First-principles data

| formula | space group | case | method | remark | result | observed |
|---|---|---|---|---|---|---|
| ZnCdTe$_2$ | Cm, No. 8 | Al incorporated on the Zn sublattice (site 3 of 4), 1/12 substitution | r²SCAN | - | lattice constant a 7.782 Å; lattice constant b 4.489 Å; cell parameter along the c axis 29.50 Å; average bond length at the dopant site (4 nearest neighbors) 2.718 Å; atomic volume change ΔΩ/Ω$_0$ 0.770 % | - |
| PtLa$_4$SeS$_2$ | P2/m, No. 10 | P incorporated on the S sublattice (site 1 of 2), 1/8 substitution | r²SCAN | - | lattice constant a 7.426 Å; lattice constant b 4.181 Å; cell parameter along the c axis 7.458 Å; average bond length at the dopant site (6 nearest neighbors) 2.948 Å; atomic volume change ΔΩ/Ω$_0$ 0.474 % | - |
| Nb$_4$Ta$_3$CN$_6$ | P3m1, No. 156 | - | r²SCAN | - | lattice constant a 2.960 Å; cell parameter along the c axis 20.13 Å | - |
| lithium hexafluoroplumbate (Li$_2$PbF$_6$) | R3, No. 146 | - | r²SCAN | - | lattice constant a 5.280 Å; cell parameter along the c axis 13.80 Å | - |
| MnFrSb | P4/nmm, No. 129 | Si incorporated on the Sb sublattice, 1/8 substitution | r²SCAN | - | lattice constant a 4.749 Å; cell parameter along the c axis 9.434 Å; average bond length at the dopant site (4 nearest neighbors) 2.553 Å; atomic volume change ΔΩ/Ω$_0$ -1.211 % | - |
| Al$_2$Cu$_3$Ag$_2$ | P3m1, No. 156 | In incorporated on the Al sublattice (site 3 of 4), doped with 6.25% indium | r²SCAN | - | lattice constant a 2.802 Å; cell parameter along the c axis 29.74 Å; average bond length at the dopant site (12 nearest neighbors) 2.740 Å; atomic volume change ΔΩ/Ω$_0$ 1.005 % | - |
| Al$_5$Ti$_2$ | C2/m, No. 12 | - | r²SCAN | - | lattice constant a 12.18 Å; lattice constant b 2.890 Å; cell parameter along the c axis 6.995 Å; crystal density 3.357 g/cm³; ⟨d$_{NN}$⟩ 2.784 Å; lattice parameter β (conventional cell) 112.0 deg | - |
| SrCaHgP2 | Cmc21 | - | r²SCAN | - | lattice constant a 4.261 Å; lattice constant b 16.84 Å; cell parameter along the c axis 6.928 Å | - |
| In$_4$N$_3$P | P3m1, No. 156 | Sn incorporated on the In sublattice (site 2 of 4), 1/16 substitution | r²SCAN | - | lattice constant a 3.694 Å; cell parameter along the c axis 12.08 Å; average bond length at the dopant site (3 nearest neighbors) 2.159 Å; atomic volume change ΔΩ/Ω$_0$ 0.280 % | - |
| Ca2Mg3Zn | P63/mmc | - | r²SCAN | - | lattice constant a 6.149 Å; cell parameter along the c axis 9.411 Å | - |
| alpha-AuTi | - | Zn incorporated on the Au sublattice, 1/16 substitution | r²SCAN | - | lattice constant a 3.315 Å; cell parameter along the c axis 6.091 Å; average bond length at the dopant site (14 nearest neighbors) 2.965 Å; atomic volume change ΔΩ/Ω$_0$ -0.545 % | - |
| Ru$_2$NaKO$_6$ | C2/c, No. 15 | - | HSE | not the ground state | lattice constant a 8.146 Å; lattice constant b 13.59 Å; cell parameter along the c axis 7.016 Å | - |
| ZnTe | P6422 | Br substituting for Te, 1 in 12 | r²SCAN | - | lattice constant a 4.274 Å; cell parameter along the c axis 9.883 Å; average bond length at the dopant site (4 nearest neighbors) 2.874 Å; atomic volume change ΔΩ/Ω$_0$ 0.474 % | - |
| Zn$_2$SrP$_2$ | I4/mmm, No. 139 | Cu incorporated on the Zn sublattice, 1/10 substitution | r²SCAN | - | lattice constant a 3.941 Å; cell parameter along the c axis 12.69 Å; average bond length at the dopant site (8 nearest neighbors) 2.588 Å; atomic volume change ΔΩ/Ω$_0$ -1.556 % | - |
| FeKFCl$_2$ | P4/mmm, No. 123 | - | r²SCAN | - | lattice constant a 5.054 Å; cell parameter along the c axis 3.931 Å | - |
| tetragonal PTO | P4mm, No. 99 | - | r²SCAN | - | lattice constant a 3.868 Å; cell parameter along the c axis 4.358 Å | a = 3.897 Å (tetragonal perovskite, ceramic, X-ray diffraction) |
| D03 YMg$_3$ | - | - | r²SCAN | - | lattice constant a 7.312 Å | - |
| Ga$_5$InP$_4$As$_2$ | C222, No. 21 | S incorporated on the As sublattice, 1/4 substitution | r²SCAN | - | lattice constant a 5.624 Å; lattice constant b 16.70 Å; cell parameter along the c axis 5.607 Å; average bond length at the dopant site (4 nearest neighbors) 2.466 Å; atomic volume change ΔΩ/Ω$_0$ 0.131 % | - |
| Al$_3$FeZr$_2$ | R-3m, No. 166 | - | r²SCAN | - | lattice constant a 5.278 Å; cell parameter along the c axis 12.68 Å | - |
| Mn$_2$LaGeSi | I4mm, No. 107 | - | r²SCAN | - | lattice constant a 4.028 Å; cell parameter along the c axis 11.11 Å | - |
| InAu$_2$Ni$_2$ | C2/c, No. 15 | - | GGA-PBEsol | - | lattice constant a 7.104 Å; lattice constant b 12.51 Å; cell parameter along the c axis 4.386 Å | - |
| Ni$_3$Ru$_4$Mo | Pmm2, No. 25 | - | r²SCAN | - | lattice constant a 2.698 Å; lattice constant b 8.347 Å; cell parameter along the c axis 4.518 Å; crystal density 11.04 g/cm³; ⟨d$_{NN}$⟩ 2.564 Å; mean Ru–neighbor distance (12 nearest neighbors) 2.624 Å | - |
| Ag$_2$NaCl$_3$ | I4/mmm, No. 139 | - | GGA-PBEsol | - | lattice constant a 3.880 Å; cell parameter along the c axis 16.41 Å; crystal density 4.639 g/cm³; ⟨d$_{NN}$⟩ 2.715 Å; mean Na–neighbor distance (6 nearest neighbors) 2.758 Å | - |
| silver indium selenide (AgInSe$_2$) | R-3m, No. 166 | Ti incorporated on the In sublattice, 1/7 substitution | r²SCAN | - | lattice constant a 3.948 Å; cell parameter along the c axis 19.84 Å; average bond length at the dopant site (6 nearest neighbors) 2.629 Å; atomic volume change ΔΩ/Ω$_0$ -1.092 % | - |
| AlNb$_2$C MAX phase | P6$_3$/mmc, No. 194 | Be incorporated on the Al sublattice, 1/8 substitution | r²SCAN | - | lattice constant a 3.101 Å; cell parameter along the c axis 13.87 Å; average bond length at the dopant site (12 nearest neighbors) 2.960 Å; atomic volume change ΔΩ/Ω$_0$ -0.799 % | - |
| CsAuCdTe2 | C2/m | - | GGA-PBEsol | - | lattice constant a 6.858 Å; lattice constant b 14.69 Å; cell parameter along the c axis 7.007 Å | - |
| SnGe$_2$Si$_4$ | Cm, No. 8 | Ga incorporated on the Sn sublattice (next to 4 Si), 1/6 substitution | r²SCAN | - | lattice constant a 6.895 Å; lattice constant b 3.984 Å; cell parameter along the c axis 23.04 Å; average bond length at the dopant site (4 nearest neighbors) 2.388 Å; atomic volume change ΔΩ/Ω$_0$ -1.286 % | - |
| Sc3In2AlN6 | Pmm2 | - | r²SCAN | - | lattice constant a 3.164 Å; lattice constant b 4.521 Å; cell parameter along the c axis 9.505 Å | - |
| beta-mercury sulfide | F-43m, No. 216 | O incorporated on the S sublattice, doped with 12.5% oxygen | r²SCAN | - | lattice constant a 5.838 Å; average bond length at the dopant site (4 nearest neighbors) 2.321 Å; atomic volume change ΔΩ/Ω$_0$ -4.526 % | - |
| Zn$_5$Cu$_4$Ba$_2$ | C2/m, No. 12 | Pt incorporated on the Cu sublattice (next to 2 Cu and 4 Zn), doped with 25% platinum | r²SCAN | - | lattice constant a 12.96 Å; lattice constant b 5.611 Å; cell parameter along the c axis 8.049 Å; average bond length at the dopant site (6 nearest neighbors) 2.562 Å; atomic volume change ΔΩ/Ω$_0$ 3.479 % | - |
| MnCo2Ge | Fm-3m | Sb substituting for Ge, 1 in 8 | r²SCAN | - | lattice constant a 5.722 Å; average bond length at the dopant site (8 nearest neighbors) 2.529 Å; atomic volume change ΔΩ/Ω$_0$ 1.955 % | - |
| YRuSn3 | I4mm | - | r²SCAN | - | lattice constant a 4.695 Å; cell parameter along the c axis 11.04 Å; crystal density 7.452 g/cm³; ⟨d$_{NN}$⟩ 2.698 Å; shortest interatomic distance d$_{min}$ 2.488 Å | - |